When N substituting for O in Na2LaO6I in R-3 (1 in 18) is calculated with r²SCAN+D3(BJ)-ATM (remark: doubtful: it includes the strain energy of another functional's geometry), the energy of substitution is 4.95 eV.

We ran DFT (PBEsol) on Bi substituting for Cu in delafossite CuInO2 in R-3m (1 in 7) (remark: doubtful: the moment doesn't fit the electron count, so bands are partly filled on this k-mesh) and found that its net magnetic moment of the simulation cell (spin only) is 1.206 Bohr magnetons and its maximum local spin moment is 0.259 Bohr magnetons.

We ran DFT (r2SCAN) on the point defect O_i[0] in GaTi8C4 in I4/m (cell size N_atoms = 26) and found that its largest host-atom relaxation distance is 0.421 Å.

When NiFeZrSi2 in I-4m2 is calculated with DFT (r2SCAN), the stiffness matrix element C33 is 339.2 GPa, the stiffness matrix element C44 is 120.9 GPa, the Poisson's ratio (Voigt–Reuss–Hill average) is 0.249, the polycrystalline longitudinal sound velocity is 7.342 km s⁻¹, the transverse elastic wave velocity in the polycrystal is 4.246 km s⁻¹ and the elastic Debye temperature θD is 589.6 K.

When Cu4FeS4 in I-42m is calculated with rMS-RPBEl, the magnetization M is 0.44 μB/atom.

We ran hybrid DFT (HSE06) on Sb substituting for Si (3-fold site) in La2CuSi2 in C2/m (1 in 12) and found that its energy of substitution is -0.37 eV.

When HgBe3TeS3 in R3m is calculated with DFT (PBEsol), the electron effective mass m* is 0.20 mₑ.

When W2S5O in I4/mmm is calculated with DFT (r2SCAN), the theoretical bandgap energy is 0.00 eV.

When a sheet of CaS2C2O6F6 in R-3 (1 layer thick) is calculated with rVV10, the electron effective mass m* is 0.67 mₑ.

We ran HSE12s on PdLaGeP (100) in P4/nmm (thickness t = 12.5 Å) and found that its theoretical bandgap energy is 0.00 eV.

When the point defect Ag_Cu in Cu2PtC6N8H6 in P-3m1 (1/6 substitution) is calculated with DFT (LDA), the theoretical widest band gap in the vicinity of the Fermi level is 2.473 eV and the theoretical electronic gap between occupied and empty levels is 2.473 eV.

We ran DFT (r2SCAN) on Ga2Cu4Au5 (001) in C2/m (thickness t = 9.6 Å) and found that its surface energy is 0.84 J m⁻².

We ran DFT (PBEsol) on Ni8Pd2CoMn in P-1 and found that its formation energy referenced to the C2/m phases of CoPdNi4 and MnPdNi4 is -4.408 meV atom⁻¹, its Poisson's ratio (Voigt–Reuss–Hill average) is 0.302, its polycrystalline longitudinal sound velocity is 5.902 km s⁻¹, its transverse elastic wave velocity in the polycrystal is 3.141 km s⁻¹ and its elastic Debye temperature θD is 464.9 K.

We ran WC on a (100) film of Ni5Pd2Co2 (≈10-Å-thick layer with the outermost Co substituted by Mn, indices in the ordered crystal's lattice basis) and found that its DOS near EF (about ±0.2 eV) is 1.149 states/eV per atom, its spin polarization near the Fermi level is -67.67 % and its maximum local spin moment is 4.141 Bohr magnetons.

We ran HISS on Rb2N3I (100) in P4/mbm (thickness t = 9.3 Å) and found that its conduction band minimum below the vacuum level is 1.09 eV.

We ran MS0 on Al5Ni4Nb (101) in P4/mmm (thickness t = 8.4 Å) (remark: doubtful: it includes the strain energy of another functional's geometry) and found that its surface energy is 2.49 J m⁻².

Experiment gives undoped TaLaN2O (alloy, C2/m) a band gap of 1.9 eV (optical measurement). We ran HSEsol on the point defect As_N (6-fold site) in TaLaN2O in Fmm2 (1/16 substitution) and found that its theoretical widest band gap in the vicinity of the Fermi level is 1.469 eV and its theoretical electronic gap between occupied and empty levels is 1.469 eV.

We ran MACE-MPA-0 (machine-learned potential) on a neutral O vacancy (site 4 of 6) in Ca4LuB3O10 in Cm (36-atom cell, from the pure elements) and found that its formation enthalpy is 6.52 eV.

When a sheet of α-zirconium chloronitride (1 layer thick) is calculated with rVV10, the conduction band minimum below the vacuum level is 4.72 eV.

We ran mBEEF on the point defect V_Ga[0] (site 8 of 8) in ordered In0.2Ga0.8P0.5Sb0.5 in Cm (vs. pure elements, 40 atoms/cell) (remark: doubtful: it includes the strain energy of another functional's geometry) and found that its formation enthalpy is 1.70 eV.

When N substituting for O (site 1 of 3) in HfAsO4F in C2/m (1 in 16) is calculated with DFT (PBEsol), the energy of substitution is 4.82 eV.

We ran DFT (r2SCAN) on Cu4Pd5 (101) in I4/mmm (thickness t = 13.4 Å) and found that its DOS near EF (about ±0.2 eV) is 0.804 states/eV per atom.

When anti-NiAs-type niobium(III) nitride is calculated with HSE03, the DOS near EF (about ±0.4 eV) is 0.161 states/eV per atom.

When the point defect Ca_i[0] in BiCaBS4 in P-1 (vs. pure elements, 28 atoms/cell) is calculated with optB88-vdW (remark: doubtful: it includes the strain energy of another functional's geometry), the formation enthalpy is -1.78 eV.